First-principles data

Task: estimate the DFT-PBEsol result for A7 elemental antimony (0001) (11.0 Å thick).
Answer: surface energy γ 0.29 J m-2

Task: estimate the PBE+D3 result for Al1 Ga1 In2 P4 (space group P-42m, No. 111).
Answer: maximum phonon frequency at Γ (simulation cell) 404.7 cm^-1 and alloy formation enthalpy from the P-43m parent compounds In3GaP4 and Al3GaP4 8.381 meV per atom

Task: estimate the PW91 result for Si2GeN4 (space group P1) (remark: doubtful: it includes the strain energy of another functional's geometry).
Answer: E_form -0.81 eV per atom

Q: What does DFT-PBEsol give for MnSeO3 (space group Pnma) (remark: not the ground state)?
A: The largest local magnetic moment (spin contribution) is 4.094 μ_B.
Measurements on MnSeO3 (Pnma) find an ordered moment of 4.64 μB (perovskite, for Mn, 2.6 K, neutron powder diffraction).

Q: What does DFT-r2SCAN give for chalcopyrite zinc germanium diphosphide (space group I-42d, No. 122)?
A: The E_form is -0.29 eV per atom.
Experimentally, it has a formation enthalpy of -96.7 kJ/mol.

Task: estimate the DFT-PBEsol result for ZrO2 (space group Pca21).
Answer: a 5.258 Å, b 5.054 Å, cell length c 5.074 Å, crystallographic density Dx 6.070 g/cm^3, ⟨dNN⟩ 2.068 Å and closest atom–atom distance 2.037 Å
Measurements on ZrO2 (Pca21) find a = 5.26, b = 5.068, c = 5.077 Å (diffraction, on the paper's own axes). Measurements on ZrO2 (monoclinic, P21/c) find a density of 5.65 g/cm³.

Task: estimate the DFT-PBEsol result for Al substituting for Zn in Hf2CuZnSi4 (space group P-4m2) (1 in 4).
Answer: mean density of states in a window of roughly ±0.4 eV centred on EF 0.187 states/eV per atom

Task: estimate the optB86b-vdW result for a Sn substitutional on In in corundum-type diindium trioxide (space group R-3c, No. 167) (1/16 substitution) (remark: doubtful: it includes the strain energy of another functional's geometry).
Answer: substitution energy 0.11 eV